[PET-OMat-S (machine-learned potential)] Ti2W2AlC3 [P3m1]: compression modulus = 209 GPa
[PET-OMat-S+D3(BJ) (machine-learned potential)] In8Te4Se3S [P3m1]: compression modulus = 27 GPa
[PET-OMat-S (machine-learned potential)] ZrAg5 [F-43m]: compression modulus = 95 GPa
[PET-OMAD-S (machine-learned potential)] Ta5TiC3Si3 [Cm]: compression modulus = 198 GPa
[PET-OMat-S (machine-learned potential)] Sc3SnC [Pm-3m]: compression modulus = 102 GPa
[MACE-MPA-0 (machine-learned potential)] CdMnSSe [R3m] (remark: not the ground state): compression modulus = 66 GPa
[PET-OMAD-S (machine-learned potential)] CdHgTe2 [P3m1]: compression modulus = 39 GPa
[MACE-MPA-0 (machine-learned potential)] Pt3Cd3Sn2 [Pm] (remark: doubtful: it relaxed to a cell whose proportions differ from the given one's by over 8%): compression modulus = 73 GPa
[SevenNet-0 (machine-learned potential)] Lu3InS4 [Pm-3m]: compression modulus = 79 GPa
[PET-MAD-S 1.6 (machine-learned potential)] Li4SrSe2Cl2 [P4/mmm]: compression modulus = 26 GPa
[PBEsol] Cd4TeSe3 [P-43m], on the lattice of Hg4TeSe3: compression modulus = 44 GPa
[MACE-MPA-0 (machine-learned potential)] TaNb [Pm-3m]: compression modulus = 174 GPa
[PBEsol] B20 cobalt monosilicide: compression modulus = 242 GPa [experiment: bulk modulus = 207 GPa]
[SevenNet-l3i5 (machine-learned potential)] InAgO [P4/mmm]: compression modulus = 49 GPa
[PET-OMAD-S (machine-learned potential)] RbBi2 [Fd-3m]: compression modulus = 30 GPa
[PET-OMat-S+D3(BJ) (machine-learned potential)] elpasolite cesium sodium indium chloride: compression modulus = 22 GPa
[PBEsol] Sc2InAlN4 [P4/mmm]: compression modulus = 201 GPa
[PET-OMAD-S (machine-learned potential)] InGaNSb [Pmm2]: compression modulus = 68 GPa
[PET-OMat-S (machine-learned potential)] Li3AuCl4 [I4/mmm]: compression modulus = 32 GPa
[PET-OMAD-S (machine-learned potential)] Mn [Fm-3m]: compression modulus = 277 GPa [experiment: Mn (I-43m): bulk modulus = 131 GPa (powder, X-ray diffraction in a diamond anvil cell to 42 GPa)]
[PET-OMat-S (machine-learned potential)] MnOsPtGa [F-43m] (remark: not the ground state): compression modulus = 202 GPa
[r2SCAN] In2PAs [P-4m2]: compression modulus = 63 GPa
[PET-OMat-S (machine-learned potential)] Mg3ZnSe4 [P-43m], on the lattice of ZnCd3Se4: compression modulus = 33 GPa
[PET-OMAD-S+D3(BJ) (machine-learned potential)] BiSbS3 [R3m]: compression modulus = 46 GPa